First-principles data

r2SCAN+D3(BJ) run on SrSc2O4 in C2/m finished: ΔE_f = -3.49 eV atom⁻¹
PET-MAD-S 1.6 (machine-learned potential) run on In3GaP3As in Pm, under an applied pressure of 6 GPa (remark: without LO-TO splitting) finished: highest Γ-point phonon frequency = 380 cm^-1
r²SCAN run on KSnSeS2 in P1 finished: crystal density = 3.389 g/cm^3, mean nearest-neighbour distance = 2.570 Å, unit-cell parameter a = 6.785 Å, unit-cell edge length b = 6.875 Å, length of lattice vector c = 7.861 Å, average S nearest-neighbor distance = 2.265 Å
GGA-PBEsol run on Sc2NiSb in Amm2, on the lattice of Sc2NiAs (remark: without LO-TO splitting) finished: highest Γ-point phonon frequency = 311 cm^-1
GGA-PBEsol run on AuInS2 in R-3m, under uniaxial strain of -1% in the [0001] direction finished: mean atomic volume = 23.4 Å3/atom
GGA-PBEsol run on Rh2In2Sn in P-3m1, under biaxial strain of -3% in the (0001) plane (remark: doubtful) finished: strain-induced change in total energy = 25.72 meV/atom
r²SCAN run on In2Al5Sb7 in R3m finished: lowest optical phonon frequency at Γ (imaginary shown as negative) = 26.13 cm^-1
LDA run on HfAuMg2 in F-43m (remark: doubtful) finished: avg. Fermi velocity v_F = 4.871 10⁵ m/s
PET-OMat-S (machine-learned potential) run on SrPdAg4 in P-6m2 finished: VRH shear modulus G = 28.51 GPa, aggregate Young's modulus Y (VRH) = 75.18 GPa, elastic constant C11 = 100.7 GPa, elastic constant C12 = 47.72 GPa, elastic constant C13 = 49.50 GPa, elastic constant C33 = 131.6 GPa
r²SCAN run on LaNi2P2 in I4/mmm, -1% biaxial strain in the (001) plane finished: unit-cell parameter a = 3.951 Å, length of lattice vector c = 10.26 Å, crystal density = 6.598 g/cm^3, mean nearest-neighbour distance = 2.439 Å, shortest La–neighbor distance in the first coordination shell = 3.156 Å, d_max from La to its first coordination shell = 3.238 Å; vs expt.: unstrained LaNi2P2 (I4/mmm): a = 4.014, c = 9.647 Å (room-temperature powder XRD)
HSE12s run on 4H-ZnS in P63mc finished: calculated E_g^dir = 3.605 eV; vs expt.: band gap 3.85 eV (4H)
PET-MAD-S 1.6 (machine-learned potential) run on BaCdBiF in P4/nmm finished: mean atomic volume = 27.0 Å3/atom
vdW-DF-cx run on BAl2N3 in Cc, under biaxial strain of -1% in the (100) plane finished: calculated E_g^dir = 3.243 eV
BEEF-vdW run on Si2CSn in Fmm2, under biaxial strain of -1.5% in the (010) plane finished: strain-induced change in total energy = 5.676 meV/atom, average in-plane normal stress (+ tensile, − compressive) = -3.183 GPa
MS-B86bl run on NbMn4Mg in F-43m finished: magnetic moment = 0.49 Bohr magnetons per atom
HSE12s run on Cu3InAl2 in P4/mmm finished: density of electronic states g(E) within roughly 0.2 eV on either side of the Fermi level = 0.224 states/eV per atom